1. PrPt (space group Pnma): B3LYP lattice constant a 7.494 Å, lattice constant b 4.752 Å, lattice constant c 5.800 Å
2. hexagonal rhenium diboride (space group P6_3/mmc, No. 194): PBE0 lattice constant a 2.888 Å, lattice constant c 7.447 Å; vs expt.: a = 2.9, c = 7.478 Å (hexagonal, powder)
3. zircon-type terbium vanadate: SCAN lattice constant a 7.121 Å, lattice constant c 6.277 Å; vs expt.: a = 7.166, c = 6.317 Å (zircon, powder x-ray diffraction)
4. bcc Fe (space group Im-3m): hybrid DFT (HSE06) lattice constant a 2.911 Å; vs expt.: a = 2.866 Å (α (bcc), 298 K)
5. skutterudite cobalt triarsenide (space group Im-3, No. 204): HSEsol lattice constant a 8.095 Å; vs expt.: a = 8.206 Å (skutterudite, 298 K)
6. Ba3Er2P4S16 (space group Pbcn): hybrid DFT (HSE06) lattice constant a 19.307 Å, lattice constant b 10.367 Å, lattice constant c 12.683 Å; vs expt.: a = 19.078, b = 10.241, c = 12.568 Å (293 K, diffraction, on the paper's own axes)
7. monoclinic cadmium metasilicate: HSE06+D3 lattice constant a 6.925 Å, lattice constant b 7.246 Å, lattice constant c 14.996 Å, cell angle β 94.82 degrees; vs expt.: a = 6.946, b = 7.256, c = 15.07 Å (on the paper's own axes)
8. orthorhombic silicon disulfide: HSE06+D3 lattice constant a 5.323 Å, lattice constant b 9.516 Å, lattice constant c 5.497 Å; vs expt.: a = 5.564 Å (structure determination, on the paper's own axes)
9. zero-dimensional perovskite tetracesium lead hexabromide (space group R-3c, No. 167): DFT (PBEsol) lattice constant a 13.596 Å, lattice constant c 17.144 Å; vs expt.: a = 13.719, c = 17.308 Å (trigonal zero-dimensional halide, powder, 298 K, hexagonal setting, synchrotron XRD)
10. dicalcium nitride (space group R-3m, No. 166): optB88-vdW lattice constant a 3.575 Å, lattice constant c 18.961 Å; vs expt.: a = 3.624, c = 19.1 Å (powder diffraction)
11. praseodymium arsenide (space group Fm-3m, No. 225): DFT (PBEsol) lattice constant a 6.005 Å; vs expt.: a = 6.01 Å (NaCl type, 298 K)
12. alpha-cadmium sulfate: MS2 lattice constant a 6.556 Å, lattice constant b 4.724 Å, lattice constant c 4.754 Å; vs expt.: a = 6.558, b = 4.698, c = 4.719 Å (diffraction, on the paper's own axes)
13. Nb2Tl4S11 (space group P-1, No. 2): DFT (PBE) lattice constant a 8.201 Å, lattice constant b 9.205 Å, lattice constant c 13.484 Å, cell angle α 72.23 degrees, cell angle β 89.20 degrees, cell angle γ 84.94 degrees
14. orthorhombic GeS (space group Pnma): PBE+D3 (remark: D3 may have made this false) lattice constant a 10.657 Å, lattice constant b 3.680 Å, lattice constant c 4.357 Å; vs expt.: a = 10.44, b = 3.65, c = 4.3 Å (diffraction, on the paper's own axes)
15. corundum-type Nb2Mg4O9: PBE+D3 lattice constant a 5.168 Å, lattice constant c 14.014 Å; vs expt.: a = 5.161, c = 14.028 Å (diffraction)
16. ZnSb2O6 (space group P42/mnm): r2SCAN0 lattice constant a 4.644 Å, lattice constant c 9.205 Å; vs expt.: a = 4.664, c = 9.263 Å (trirutile)